Computed values

## elemental tantalum (Im-3m, cubic)
DFT (PBE) results
electronic density of states at the Fermi level N(EF): 1.313 states/eV per atom
average band velocity magnitude at EF: 6.033 10⁵ m/s
Hill shear modulus: 65.14 GPa
modulus of elasticity (Hill average): 175.8 GPa
single-crystal elastic constant C11: 263.6 GPa
single-crystal elastic constant C12: 159.5 GPa
lab value: shear modulus = 69.2 GPa (bcc, polycrystal, 298 K), Young's modulus = 186 GPa (wire), C11 = 266.8 GPa (bcc, single crystal, 300 K, adiabatic), C12 = 157.4 GPa (single crystal, 300 K)

## CuNi (Pm-3m, cubic)
rSCAN results
electronic density of states at the Fermi level N(EF): 1.426 states/eV per atom
average band velocity magnitude at EF: 1.951 10⁵ m/s
spin polarisation of the electronic states near the Fermi level: -80.28 %
maximum site-projected spin moment: 0.244 Bohr magnetons

## dipotassium hexachlorotungstate (Fm-3m, cubic), 1 GPa
WC results
electronic density of states at the Fermi level N(EF): 1.135 states/eV per atom

## fcc columbium
TPSS results
electronic density of states at the Fermi level N(EF): 1.468 states/eV per atom
average band velocity magnitude at EF: 5.095 10⁵ m/s

## ordered Ba0.5Sr0.5TaO3 (P4/mmm, tetragonal), +1.6% uniaxial deformation along [100], cell otherwise fixed
DFT (PBEsol) results
remark: doubtful: the k-mesh, or the interpolation on it, may be too coarse
electronic density of states at the Fermi level N(EF): 0.236 states/eV per atom

## AgNa2N (P4/mmm)
DFT (PBEsol) results
electronic density of states at the Fermi level N(EF): 0.270 states/eV per atom
average band velocity magnitude at EF: 2.398 10⁵ m/s
Hill shear modulus: 17.27 GPa
modulus of elasticity (Hill average): 44.79 GPa
single-crystal elastic constant C11: 62.75 GPa
single-crystal elastic constant C12: 4.94 GPa

## PtNi4Zn5 (C2/m), -3% uniaxial strain along [100]
DFT (PBEsol) results
remark: doubtful
electronic density of states at the Fermi level N(EF): 0.259 states/eV per atom

## fcc titanium
DFT (PBEsol) results
electronic density of states at the Fermi level N(EF): 1.647 states/eV per atom
average band velocity magnitude at EF: 3.616 10⁵ m/s
Hill shear modulus: 38.31 GPa
modulus of elasticity (Hill average): 103.4 GPa
single-crystal elastic constant C11: 140.8 GPa
single-crystal elastic constant C12: 102.0 GPa
lab value: Ti (P63/mmc): Young's modulus = 115.7 GPa (293 K); Ti (α (hcp), P63/mmc): shear modulus = 45.6 GPa (293 K)

## vanadium(IV) sulfide (P-3m1, trigonal), biaxially strained by +3.6% in the (0001) plane
PBE+D3(BJ) results
electronic density of states at the Fermi level N(EF): 1.014 states/eV per atom
average band velocity magnitude at EF: 2.536 10⁵ m/s
strain energy: 25.82 meV/atom
avg. in-plane stress (+ = tension): 6.580 GPa

## RuSi2 (Fm-3m, cubic), same cell size and shape as CoSi2
DFT (PBEsol) results
electronic density of states at the Fermi level N(EF): 0.670 states/eV per atom
single-crystal elastic constant C11: 343.6 GPa
single-crystal elastic constant C12: 382.2 GPa
single-crystal elastic constant C44: -37.48 GPa

## BiAuO2 (P4mm, tetragonal)
PBE+D3(BJ) results
electronic density of states at the Fermi level N(EF): 0.279 states/eV per atom
average band velocity magnitude at EF: 6.224 10⁵ m/s

## Mn2AsBr (P3m1, trigonal), 4 GPa
revPBE results
electronic density of states at the Fermi level N(EF): 0.583 states/eV per atom
average band velocity magnitude at EF: 1.974 10⁵ m/s
maximum site-projected spin moment: 3.277 Bohr magnetons

## InCuSe (Cmme)
rSCAN results
electronic density of states at the Fermi level N(EF): 0.193 states/eV per atom

## AgHgPd2 (C2/m, monoclinic)
r2SCAN meta-GGA results
electronic density of states at the Fermi level N(EF): 0.446 states/eV per atom

## Sn2ZnNi (P-3m1, trigonal), ε_biax = -3% in the (0001) plane, all other strains zero
r2SCAN meta-GGA results
electronic density of states at the Fermi level N(EF): 0.356 states/eV per atom
average band velocity magnitude at EF: 9.505 10⁵ m/s
avg. in-plane stress (+ = tension): -7.421 GPa

## Ba2AsVO6 (Pm), on the lattice of Ba2SbVO6
DFT (PBE) results
electronic density of states at the Fermi level N(EF): 0.183 states/eV per atom
spin polarisation of the electronic states near the Fermi level: 71.17 %

## Ta2NbSi6 (C222), -1.5% biaxial strain in the (001) plane
WC results
electronic density of states at the Fermi level N(EF): 0.378 states/eV per atom

## ZnSiPBi (R3m, rhombohedral)
DFT (PBE) results
remark: doubtful: the k-mesh, or the interpolation on it, may be too coarse
electronic density of states at the Fermi level N(EF): 0.666 states/eV per atom
average band velocity magnitude at EF: 5.186 10⁵ m/s

## Ni3FeB4 (Pm, monoclinic), shear strain of +1.8% between the [010] and [001] directions
DFT (PBE) results
electronic density of states at the Fermi level N(EF): 0.405 states/eV per atom
spin polarisation of the electronic states near the Fermi level: -11.20 %
maximum site-projected spin moment: 0.920 Bohr magnetons

## Nb2S5 (C2/m, monoclinic)
r2SCAN meta-GGA results
electronic density of states at the Fermi level N(EF): 0.010 states/eV per atom

## ThCr2Si2-type Pd2BaAs2 (I4/mmm, tetragonal)
r2SCAN meta-GGA results
electronic density of states at the Fermi level N(EF): 0.415 states/eV per atom

## ordered Zr0.5Ti0.5H2 (C2/m, monoclinic)
revPBE results
electronic density of states at the Fermi level N(EF): 0.300 states/eV per atom

## WHfN2 (P-3m1, trigonal)
r2SCAN meta-GGA results
electronic density of states at the Fermi level N(EF): 0.167 states/eV per atom
average band velocity magnitude at EF: 4.343 10⁵ m/s

## InBSbAs (R3m, rhombohedral)
DFT (PBE) results
electronic density of states at the Fermi level N(EF): 0.371 states/eV per atom
single-crystal elastic constant C11: 127.4 GPa
single-crystal elastic constant C12: 63.25 GPa
single-crystal elastic constant C13: 17.92 GPa
single-crystal elastic constant C33: 51.42 GPa
single-crystal elastic constant C44: -5.58 GPa

## FeCo2Ni3 (C2/m), at 10 GPa
DFT (PBEsol) results
electronic density of states at the Fermi level N(EF): 1.049 states/eV per atom
spin polarisation of the electronic states near the Fermi level: -69.38 %
maximum site-projected spin moment: 2.570 Bohr magnetons

## NbSnC2 (P-4m2)
r2SCAN meta-GGA results
electronic density of states at the Fermi level N(EF): 0.489 states/eV per atom
average band velocity magnitude at EF: 4.428 10⁵ m/s

## fcc copper
r2SCAN meta-GGA results
electronic density of states at the Fermi level N(EF): 0.277 states/eV per atom
average band velocity magnitude at EF: 11.81 10⁵ m/s

## Cu6PtPd (Fm-3m, cubic)
r2SCAN meta-GGA results
electronic density of states at the Fermi level N(EF): 0.371 states/eV per atom

## Al2Ti4CN (P-3m1, trigonal)
DFT (PBE) results
electronic density of states at the Fermi level N(EF): 0.501 states/eV per atom

## ZrCaC4 (P-1, triclinic), biaxially strained by +1.2% in the (001) plane
DFT (PBE) results
electronic density of states at the Fermi level N(EF): 0.261 states/eV per atom
strain energy: 1.530 meV/atom
avg. in-plane stress (+ = tension): 1.443 GPa

## NiFe3O (Pm-3m, cubic), same cell size and shape as Fe3NiN
DFT (PBEsol) results
remark: doubtful
electronic density of states at the Fermi level N(EF): 0.875 states/eV per atom
spin polarisation of the electronic states near the Fermi level: -82.70 %

## Al2GaNi2Pt (Cmmm, orthorhombic)
DFT (PBE) results
electronic density of states at the Fermi level N(EF): 0.379 states/eV per atom